Computed values

Compound	Symmetry	Case	measured	Method	Remark	Result
SnGe4SiN8	I-4	-	-	RS-DDH	-	calculated E_g^dir 3.381 eV
WV2MoSe8	Cm	-	-	r2SCAN+D3(BJ)	-	mean atomic volume 20.0 Å3/atom
Ag5PO4F2	Amm2	uniaxial strain ∥ [100]: +3%	-	B3LYP	-	calculated E_g^dir 2.289 eV
TiRhCoZn	F-43m	-	-	SevenNet-0 (machine-learned potential)	-	longitudinal sound velocity v_l (polycrystalline) 5.035 km s⁻¹; transverse elastic wave velocity in the polycrystal 1.923 km s⁻¹; Debye temperature derived from elastic moduli 273.3 K
NaMoGa2F6	Fm-3m	-	-	PBEsol	-	lowest zone-centre optic mode frequency (negative when imaginary) -113.9 cm-1
HfZr3Se12	Cm	-3% uniaxial strain along [010]	-	r2SCANh	-	calculated VBM–CBM gap 0.91 eV
Ta2WB6	R-3m	uniaxial strain ∥ [11-20]: +2%	-	PBEsol	-	mean atomic volume 9.0 Å3/atom
Sn2TiS2Se4	P3m1	-	-	r2SCAN+D3(BJ)	-	calculated VBM–CBM gap 0.19 eV
Mn3Si	P63/mmc	-	Mn3Si (Fm-3m): volume 11.67 Å³/atom (diffraction)	r²SCAN	not the ground state; doubtful	mean atomic volume 13.0 Å3/atom
Nb4Ga3	P6/mmm	uniaxial strain ∥ [1-100]: +0.5%	-	r²SCAN	-	lattice parameter a 5.155 Å; c lattice constant 5.016 Å; calculated density 8.387 g/cm^3; average nearest-neighbor distance 2.613 Å; shortest Ga–neighbor distance in the first coordination shell 2.563 Å; maximum distance from Ga to its first-shell neighbors 2.918 Å
MgScPdNi	F-43m	-	-	WC	-	lowest zone-centre optic mode frequency (negative when imaginary) 131.4 cm-1
Y2AuPt3	P4mm	cell parameters taken from Y2AuAg3	-	HSE06	-	calculated VBM–CBM gap 0.00 eV
Cu3Ga2Sb	P4/mmm	-	-	HSE06	doubtful: it includes the strain energy of another functional's geometry	enthalpy of formation 0.10 eV/atom
Hf2NiCu3AlGa	P3m1	+2.25% biaxial (0001) strain at constant perpendicular cell length	-	r²SCAN	-	D(E) averaged from about 0.4 eV below to about 0.4 eV above E_F 0.397 states/eV per atom; average of the two in-plane principal stresses (tension taken as positive) 7.452 GPa
Cd2Zn2TeS3	Cm	-	-	LDA+U	-	calculated VBM–CBM gap 0.79 eV
ScNbO4	Cmmm	uniaxial strain ∥ [100]: +0.8%	-	PBEsol	-	mean atomic volume 11.8 Å3/atom
Ge3S2Te4	P3m1	-	-	rev-vdW-DF2	-	calculated VBM–CBM gap 0.00 eV
Nb6Mn7	R-3m	-	-	OFR2	-	calculated VBM–CBM gap 0.00 eV
Ti3Ir2NiIn2Si	Ama2	-	-	PBEsol	-	mean atomic volume 15.3 Å3/atom
MoCr3Al2C2	P3m1	-	-	PBEsol	-	lowest zone-centre optic mode frequency (negative when imaginary) 93.09 cm-1
C4H6AuF6N2P	Pa-3	-	a = 9.81 Å (90 K, diffraction)	rVV10	-	lattice parameter a 9.707 Å; calculated density 3.079 g/cm^3; average nearest-neighbor distance 1.345 Å; shortest P–neighbor distance in the first coordination shell 1.647 Å; maximum distance from P to its first-shell neighbors 1.647 Å
Hg2Zn3S4Te	R3m	-	-	PET-OMAD-S (machine-learned potential)	-	enthalpy of formation -0.47 eV/atom
LuTaO4	I41/amd	-	-	PBEsol	-	lowest zone-centre optic mode frequency (negative when imaginary) 65.32 cm-1; absorption edge at α = 10 μm⁻¹ 5.219 eV; reflectance R at λ = 589 nm 13.70 %; real part of the complex refractive index at 589 nm 2.175; extinction coefficient at 589 nm 0.000; real part of the complex refractive index at 193 nm 2.622
Ca2LuPt7P3	I-4m2	-	-	PBEsol	-	D(E) averaged from about 0.4 eV below to about 0.4 eV above E_F 0.311 states/eV per atom
Au2Ag3	I4/mmm	-	-	PBEsol	-	D(E) averaged from about 0.2 eV below to about 0.2 eV above E_F 0.286 states/eV per atom; energy relative to the R-3m phase -9.81 meV/atom
UNiSb2	P4/nmm	-	-	PBEsol	not the ground state	D(E) averaged from about 0.2 eV below to about 0.2 eV above E_F 1.978 states/eV per atom; spin polarisation of the electronic states near the Fermi level 75.65 %; largest atomic spin magnetic moment 1.603 Bohr magnetons
La3NbO7	Pnma	biaxial ε_∥ = -2.4%, (100) plane	-	HISS	doubtful	electron effective mass m* 1.74 m₀
K2TaCl6	Fm-3m	biaxial ε_∥ = -0.5%, (110) plane	-	LDA	-	D(E) averaged from about 0.2 eV below to about 0.2 eV above E_F 0.916 states/eV per atom
Y2Mo2O7 pyrochlore	-	pressurized to 5 GPa	-	PBEsol+DMFT	-	largest paramagnetic-state d-shell local moment at long times 1.638 Bohr magnetons; largest instantaneous d-shell moment m_inst 2.131 Bohr magnetons; quasiparticle mass renormalisation 3.872
LaPdPtGe2	I-4m2	-	-	MACE-MPA-0 (machine-learned potential)	-	mean atomic volume 19.7 Å3/atom
OsO4	I-42m	at 4 GPa	-	r2SCAN+D3(BJ)	-	electron effective mass m* 1.65 m₀
K2ScTlCl6	R3	ordering with R3 symmetry, 20% of pairs unlike	-	r²SCAN	-	E − E(R3 order, 100% unlike pairs) -3.283 meV/atom